According to HSE, Li3Hg2In3SeS7 (P1) has a volume of 24.0 Å³/atom. According to GFN1-xTB (tight binding), In₂Al₃GaP₄As₂ (C2) has a volume of 23.2 Å³/atom. At the PET-MAD-S 1.6 (machine-learned potential) level, Li₄SrBi₂ (R3̄m) shows a volume of 24.6 Å³/atom. At the HSE level, ZrVO₄F (C2/m) shows a volume of 13.4 Å³/atom. According to r²SCAN, Ta₄W₃Mo₄ (C2/m) has a volume of 16.4 Å³/atom. At the r²SCAN+SOC level, TaNb2W3 (P4/mmm) shows a volume of 16.8 Å³/atom. According to r²SCAN, Cu₃Sn (P6₃/mmc) has a volume of 14.0 Å³/atom. Experiment gives Cu3Sn (Cmcm) a volume of 14.29 Å³/atom (293 K, diffraction). According to HSE06+D3, Li₂H₈AsPC₂O₆ (P2₁) has a volume of 10.0 Å³/atom. At the GGA-PBEsol level, BaZrO3 (I4/mcm) shows a volume of 14.6 Å³/atom. When BaZrO3 (Pm-3m) is measured, the volume is 14.73 Å³/atom (diffraction). At the TPSS level, Ca4Cd2AsPSb2 (Cm) shows a volume of 27.6 Å³/atom. At the r²SCAN+D3(BJ) level, MgSn₄ZnO₆ (Cm) shows a volume of 17.1 Å³/atom. According to HSE, InAl₃SbAs₃ (P1) has a volume of 25.7 Å³/atom.